Calculated properties

| compound | space group | system | method | volume [Å³ per atom] | lab value |
|---|---|---|---|---|---|
| ordered Ta$_{1.5}$Nb$_{0.5}$O$_5$ | Cm | (100) plane strained biaxially by -0.75% | PET-OMat-S (machine-learned potential) | 14.1 | - |
| tetragonal LaOCl | P4/nmm | - | r2SCAN | 19.6 | volume 19.47 Å³/atom (293 K, diffraction) |
| Co3NiSi8 | Cmmm | +1% biaxial strain in the (010) plane | PET-OMAD-S (machine-learned potential) | 12.7 | - |
| Ag$_2$SrSi$_2$ | I4/mmm | at 4 gigapascals | LAK | 20.1 | Ag2SrSi2 (I4/mmm) at ambient pressure: volume 20.11 Å³/atom (diffraction) |
| In$_2$CS | P3m1 | - | revTPSS | 21.1 | - |
| ordered Ge$_{0.1}$Si$_{0.9}$ | R3m | uniaxial [0001] strain of +0.8% | Tersoff (force field) | 20.4 | - |
| NiRuGe$_4$ | R-3m | - | PET-OMat-S (machine-learned potential) | 16.6 | - |
| VLiO$_2$ | R-3m | uniaxial [0001] strain of -3% | PET-OMAD-S (machine-learned potential) | 8.0 | - |
| ordered Ta$_{0.5}$Nb$_{0.5}$Ga$_3$ | P4/mmm | (001) plane strained biaxially by +1.5% | PBEsol | 15.9 | - |
| rock-salt strontia | Fm-3m | - | rigid-ion Morse (force field) | 17.0 | volume 14.99 Å³/atom (diffraction) |
| ordered In$_{0.2}$Ga$_{0.6}$Al$_{0.2}$Sb | Imm2 | - | PBE | 31.3 | - |
| InBNAs | P3m1 | at 0.5 gigapascals | LDA | 13.8 | - |
| V$_3$Ag$_2$S$_6$Te | P-62m | - | r2SCAN | 17.7 | volume 17.74 Å³/atom (293 K, diffraction) |
| Heusler SnAg$_2$Li | - | - | r2SCAN | 18.1 | volume 17.90 Å³/atom (293 K, diffraction) |
| V$_2$TiWO$_8$ | P2/m | - | PBE | 10.7 | - |
| VTiO$_4$ | P2$_1$/c | - | PBE | 10.3 | - |
| NiCoSi | F-43m | - | PBEsol | 12.3 | - |
| AlB$_7$N$_8$ | Pmm2 | - | PBE+D3(BJ) | 9.7 | - |
| Bi$_2$O$_3$ (bismuth(III) oxide) | Fd-3m | (111) plane strained biaxially by +1% | r2SCAN+D3(BJ) | 17.7 | unstrained Bi2O3 (P-421c): volume 16.91 Å³/atom (diffraction) |
| Sr2BiNbO6 | I4/m | - | SevenNet-l3i5 (machine-learned potential) | 15.3 | - |
| Ir$_3$Zr$_2$Li$_3$B | R3m | uniaxial [0001] strain of -1.5% | PBEsol | 13.7 | - |
| Ga$_3$Ti$_2$Hf$_3$ | P6$_3$/mcm | (0001) plane strained biaxially by -1.6% | PBEsol | 17.3 | - |
| Sn$_3$NbS$_8$ | Cmmm | at 1.5 gigapascals | optB88-vdW | 22.9 | - |
| Ta$_3$Zr$_3$Sb$_4$ | Amm2 | - | PET-OMat-S (machine-learned potential) | 21.5 | - |
| CoCu | Pmm2 | -1.5% biaxial strain in the (001) plane | MEAM (force field) | 11.5 | - |
| CdPb$_3$Se$_4$ | C2/m | - | rSCAN | 27.7 | - |
| ordered NaBr$_{0.75}$Cl$_{0.25}$ | Pm-3m | - | r2SCAN | 25.1 | - |
| Co$_2$CaPAs | I4mm | - | PBEsol | 14.7 | - |
| MoCd$_2$C$_2$ | Imm2 | - | MACE-MPA-0 (machine-learned potential) | 18.7 | - |
| Nb$_8$C$_3$N$_5$ | Pmmm | (001) plane strained biaxially by +1% | PET-MAD-S 1.6 (machine-learned potential) | 11.2 | - |
| InAu2PbSn2 | R3m | - | r2SCAN | 25.7 | - |
| InVP2Br2 | P-6m2 | +1% biaxial strain in the (0001) plane | LDA | 22.2 | - |